Simulation summary

r²SCAN gives γ-Si3N4 (Fd-3m) a formation energy of -1.12 eV per atom. Experimentally, it has a formation enthalpy of -776 kJ/mol (powder, oxide melt drop solution calorimetry). PBE gives Ba3Gd2P4S16 (Pbcn) a volume of 26.1 Å³ per atom. Measurements on Ba3Gd2P4S16 (Pbcn) find a volume of 24.87 Å³/atom (293 K, diffraction). r2SCAN+D4 predicts that orthorhombic yttrium trifluoride (Pnma, orthorhombic) has a theoretical band gap of 8.71 eV. optB86b-vdW gives Th3P4-type Nd₃Te₄ a lattice constant a of 9.474 Å. In the lab, it shows a = 9.43 Å (Th3P4 type). PBE+D3 predicts that SrHfO3 (Pnma) has a formation energy of -3.43 eV per atom. As measured, it has a formation enthalpy of -426.26 kcal/mol, or -3.6969 eV/atom (298 K). SCAN gives PbTaSe2 (P-6m2) a volume of 24.2 Å³ per atom. Experimentally, PbTaSe2 (P-6m2) has a volume of 23.96 Å³/atom (diffraction). B3LYP predicts that MAX-phase Ti₂GaN has a volume of 13.1 Å³ per atom. r2SCAN-L gives chalcopyrite AgGaSe2 (I-42d) a formation energy of -0.50 eV per atom. When it is measured, the formation enthalpy is -239.4 kJ/mol (298 K, EMF). r2SCAN0 predicts that EuZn2P2 (P-3m1) has a theoretical band gap of 1.49 eV. revPBE gives YAG (Y3Al5O12) (Ia-3d) a lattice constant a of 12.184 Å. In the lab, it shows a = 12 Å (cubic). HSE06+D3 predicts that cubic zirconium dioxide has a lattice constant a of 5.037 Å. In the lab, ZrO2 (Fm-3m) shows a = 5.07 Å (fluorite). rev-vdW-DF2 predicts that marcasite-type FeSe2 (Pnnm) has a spin moment of Fe of 0.00 μB.